First-principles data

crystal & symmetry & case & theory & remark & result & experiment \\
\hline
CdHgZn2Se4 & P3m1 & -1% biaxial strain in the (11-20) plane & RPBE & - & energy relative to the unstrained cell 1.183 meV/atom; mean in-plane stress, positive in tension -0.672 GPa & - \\
Fe2O3 & R-3c & +1% uniaxial strain along [1-100] & DFT (PBE) & - & volume 9 Å³/atom & unstrained Fe2O3 (R-3c): volume 10.09 Å³/atom (diffraction) \\
H$_{2}$RbTl & P4/mmm & constrained to the CsRbH$_{2}$ lattice & vdW-DF-C09 & - & elastic constant C11 36.54 GPa; elastic constant C12 -4.00 GPa; elastic constant C13 -5.67 GPa; elastic constant C33 42.82 GPa; elastic constant C44 -1.73 GPa & - \\
HfSSe & P2/m & -0.5% uniaxial strain along [001] & PBE+D3(BJ) & - & lattice constant a 5.961 Å; lattice constant b 3.661 Å; lattice constant c 6.288 Å; density 7.008 g/cm³; mean distance to the nearest neighbour 2.577 Å; shortest distance from S to its first shell of neighbours 2.534 Å & - \\
cubic barium metatitanate & - & +1.6% (001) biaxial strain & DFT (PBE) & - & calculated band gap 1.7 eV & unstrained BaTiO3 (Pm-3m): band gap 3.41 eV (thermal gap from high-temperature equilibrium conductivity (above 600 C), conductivity minimum vs PO2) \\
NiMnO3 & R3 & - & DFT (PBEsol) & - & density 5.883 g/cm³; mean distance to the nearest neighbour 1.889 Å; lattice constant a 4.848 Å; lattice constant c 13.45 Å; mean distance from the Ni site to its 6 nearest neighbours 2.011 Å & - \\
KCuH2O2 & Pm & - & PBE+D3(BJ) & - & mean electron effective mass 0.62 m_e & - \\
lanthanum monosulphide (LaS) & Fm$\bar{3}$m & constrained to the YS lattice & DFT (PBE) & - & density of states within about 0.2 eV of the Fermi level 0.463 states/eV per atom; mean Fermi velocity 8.160 10⁵ m/s; Drude plasma energy (mean over directions) 6.588 eV; resistivity times mean free path, ρλ (mean over directions) 9.903 10⁻¹⁶ Ω m² & - \\
CdMgO$_{4}$Zn$_{2}$ & Pm & under +3% shear between [100] and [010] & r²SCAN+D3(BJ) & - & calculated band gap 1.2 eV & - \\
cobalt monophosphide (CoP) & P$\bar{6}$m2 & - & DFT-LDA & - & formation energy -0.5 eV/atom & CoP (rhomb, Pnma): formation enthalpy -125.5 kJ/mol (298 K) \\
sodium ferrite (NaFeO$_{2}$) & C2/m & +2.4% biaxial (100) strain at constant perpendicular cell length & AM05 & - & net magnetic moment 0.0 μB/atom & unstrained NaFeO2 (R-3m): saturation moment per atom 1.25 μB (in a saturating field, pulsed-field magnetization to 25 T) \\
MoNb$_{2}$S$_{6}$Se$_{2}$W & - & ultrathin sheet & MS2 & - & density of states within about 0.2 eV of the Fermi level 0.508 states/eV per atom & - \\
CGe$_{3}$Si$_{4}$ & P$\bar{4}$3m & uniaxially strained by -1% along [111] & PET-OMAD-S (machine-learned potential) & - & volume 18 Å³/atom & - \\
MnCoPd2 & Pmmm & - & MACE-MPA-0 (machine-learned potential) & - & formation energy -0.1 eV/atom & - \\
C$_{2}$NbTa & Imm2 & - & r2SCAN meta-GGA & - & volume 12 Å³/atom & - \\
europium cadmium antimonide (EuCd2Sb2) & P-3m1, no. 164 & 6 GPa & DFT (PBE) & - & lattice constant a 4.630 Å; lattice constant c 7.252 Å; density 7.650 g/cm³; mean distance to the nearest neighbour 2.899 Å & EuCd2Sb2 (P-3m1) at ambient pressure: a = 4.683 Å (single crystal, single-crystal X-ray diffraction) \\
ClKPTi & R3m & - & MACE-MPA-0 (machine-learned potential) & - & formation energy -1.1 eV/atom & - \\
L10 CuNi & - & +3% (100) biaxial strain & DFT (PBE) & doubtful & strain normal to the (100) plane -2.069 % & - \\
L10 NiPt & P4/mmm & - & MACE-MPA-0 (machine-learned potential) & - & lowest optical phonon at the zone centre (negative if imaginary) 162.3 cm⁻¹ & - \\
Co$_{2}$IrNi & P4/mmm & under an applied pressure of 16 GPa & DFT (PBE) & doubtful & lattice constant c 6.861 Å & - \\
ordered InGa0.5Al0.5S3 & P-6m2 & - & PBE+D3 & - & volume 21 Å³/atom & - \\
Ge$_{2}$Mg$_{8}$SiSn & I4/mmm & - & DFT-LDA & - & shear modulus (Hill average) 42.58 GPa; Young's modulus (Hill average) 101.2 GPa; elastic constant C11 109.1 GPa; elastic constant C12 27.08 GPa; elastic constant C13 26.62 GPa; elastic constant C33 109.2 GPa & - \\
disilicon dinitride oxide (Si$_{2}$N$_{2}$O) & Cmc2$_{1}$ & - & HSE06@PBE & - & calculated smallest direct gap 6.511 eV & - \\
CuO$_{2}$Zn & P3m1 & - & revPBE & - & elastic constant C13 94.97 GPa; elastic constant C33 185.2 GPa; elastic constant C44 18.64 GPa; Poisson's ratio (Hill average) 0.404; longitudinal speed of sound in a polycrystal 5.405 km/s; transverse speed of sound in a polycrystal 2.170 km/s & - \\